Simulation summary

crystal	symmetry	system	method	theoretical electronic band gap [eV]	observed
SSe3SnW	Pm	-	r2SCAN-L	0.00	-
BeSe2Zn	Cm	-	HSE06	3.36	-
HfTi2VN4	Cm	on the lattice of HfZr2VN4	HSE06	0.00	-
ordered CdS0.2Se0.2Te0.6	R3m	R3m configuration, 14% heteroatomic pairs	HSE06	1.00	-
cadmium oxide	P63mc	P = 8 GPa	HSE06	1.05	CdO (Fm-3m) at ambient pressure: optical gap = 2.5 eV
ordered Mg0.2Cd0.8S0.8Se0.2	Imm2	-	HSE06	2.27	-
BrCN	Pmmn	-	rVV10	4.43	-
ClHN2Sr4	R-3m	-	evGW0@r2SCAN	3.00	-
InB2N3	P63/m	-	HSE06	3.12	-
ordered AgCNSe0.5S0.5	Pm	-	PBEsol	1.90	-
W2Mo2SeTe7	P3m1	+1% uniaxial strain along [1-100]	evGW0@PBEsol	0.90	-
Hf2NbS10Zr2	P3m1	-0.5% equibiaxial strain in (0001)	HSE06+D3(BJ)	0.00	-
HfS8Se2Sn4	C2/m	-	rev-vdW-DF2	0.42	-
Ca2MnS3	C2/m	P = 4 GPa	HSE06	2.55	-
ruthenium tetroxide	C2/c	+1% equibiaxial strain in (001)	optB88-vdW	2.31	-
As2La4SbTe	P2/m	-	PBEsol	0.00	-
FeNi2Pt3	P1	Cm ordered phase	PBEsol+DMFT	0.00	-
silver	I4/mmm	-	r2SCAN	0.00	Ag (Fm-3m): band gap = 0 eV (a metal, no gap)
Cu2SiSrTe4	I222	-	LDA	0.00	-
Co5In2Ni	R3m	+2% equibiaxial strain in (10-10)	N12	0.00	-
TiAgGa	P63/mmc	+1.5% biaxial strain in the (0001) plane	MN15-L	0.00	-
Cd4SeSPo2	C2	-	HSE06	0.67	-
phenacite-type zinc germanate	-	uniaxial strain ∥ [0001]: -3%, transverse dimensions constant	PBEsol	2.13	unstrained Zn2GeO4 (R-3): band gap = 4.68 eV
Cu5NiRu4	P3m1	-	HSE06	0.00	-